Simulation summary

formula  space group  case  experimental value  method  remark  result
Co<sub>2</sub>InZr  Immm  -  -  HISS  -  theoretical electronic band gap 0.00 eV
CdH<sub>5</sub>Rb<sub>3</sub>  I4/mcm  +2.4% biaxial strain in the (001) plane  -  r²SCAN  without LO-TO splitting  highest optical phonon frequency at Γ 1424 cm^-1
2H-Se<sub>2</sub>W  P6<sub>3</sub>/mmc  +2.4% shear strain between [11-20] and [1-100]  unstrained Se2W (P63/mmc): highest zone-centre phonon = 310 cm⁻¹ (resonant Raman scattering)  rVV10  without LO-TO splitting  highest optical phonon frequency at Γ 289 cm^-1
CdZnSeTe  P3m1  -4.5% biaxial strain in the (0001) plane, other dimensions held  -  r²SCAN  without LO-TO splitting  highest optical phonon frequency at Γ 247 cm^-1
MoP<sub>2</sub>  C2/m  at 6 GPa  -  SevenNet-l3i5 (machine-learned potential)  without LO-TO splitting  highest optical phonon frequency at Γ 439 cm^-1
CdHg<sub>3</sub>Rh<sub>2</sub>  Cmmm  +1.5% uniaxial strain along [010]  -  SCAN  -  density of states within about 0.2 eV of the Fermi energy 0.367 states/eV per atom
t-LaNbO<sub>4</sub>  -  +3% uniaxial strain along [001], other dimensions held  unstrained LaNbO4 (C2/c): refractive index = 2.105 (at 589 nm, middle principal value)  r²SCAN  -  lowest optical phonon frequency at Γ (imaginary shown as negative) 86.40 cm^-1; average high-frequency dielectric constant 4.251; polarization-averaged long-wavelength refractive index 2.062; double refraction (n<sub>e</sub> − n<sub>o</sub>) -0.050
thorianite (O<sub>2</sub>Th)  -  at 3 GPa  O2Th (Fm-3m) at ambient pressure: thermal conductivity = 13 W/(m K) (300 K, sample density 9.1 g/cm3)  PET-MAD-S 1.6 (machine-learned potential)  -  lattice thermal conductivity (κ<sub>xx</sub> + κ<sub>yy</sub> + κ<sub>zz</sub>)/3 at 300 K 14.80 W/(m·K); average lattice thermal conductivity of the isotopically pure crystal at 300 K 14.81 W/(m·K)
GeSi<sub>3</sub>Ta<sub>2</sub>  Amm2  -  -  GGA-PBEsol  -  density of states within about 0.2 eV of the Fermi energy 0.279 states/eV per atom; polycrystalline shear modulus in the Voigt-Reuss-Hill approximation 143.9 GPa; isotropic Young's modulus in the Voigt–Reuss–Hill (VRH) scheme 342.9 GPa; polarization-averaged intraband plasma energy 5.608 eV; direction-averaged ρλ 13.04 10⁻¹⁶ Ω m²; Poisson's ratio (Voigt–Reuss–Hill average) 0.191
KNbTe<sub>2</sub>  P6<sub>3</sub>/mmc  -  -  GGA-PBEsol  without LO-TO splitting  highest optical phonon frequency at Γ 264 cm^-1
AlCu  I4<sub>1</sub>/amd  -  AlCu (C2/m): volume = 14.03 Å³/atom (diffraction)  DFT-LDA  -  atomic volume 12.7 Å³/atom
CaO  Cmcm  -  CaO (Fm-3m): volume = 13.92 Å³/atom (300 K, diffraction)  MACE-MPA-0+D3(BJ) (machine-learned potential)  -  atomic volume 14.8 Å³/atom
AuBa<sub>4</sub>Ga  P4/mmm  -  -  r²SCAN  -  formation energy -0.43 eV atom⁻¹
HfLa<sub>2</sub>MgO<sub>6</sub>  R-3  on the lattice of MgLa2GeO6  -  HSE  -  theoretical electronic band gap 6.41 eV
CN<sub>3</sub>Ti<sub>2</sub>V<sub>2</sub>  Imm2  -  -  PET-OMat-S (machine-learned potential)  -  lowest optical phonon frequency at Γ (imaginary shown as negative) 146.7 cm^-1
CaRu2P2  I4/mmm  -  -  GGA-PBEsol  -  elastic tensor component C<sub>33</sub> 142.3 GPa; elastic tensor component C<sub>44</sub> 76.81 GPa; max. Γ phonon freq. (computed cell) 419.2 cm^-1; Poisson's ratio (Voigt–Reuss–Hill average) 0.206; longitudinal wave speed c<sub>L</sub> in a polycrystal 6.195 km s⁻¹; transverse elastic wave velocity in the polycrystal 3.770 km s⁻¹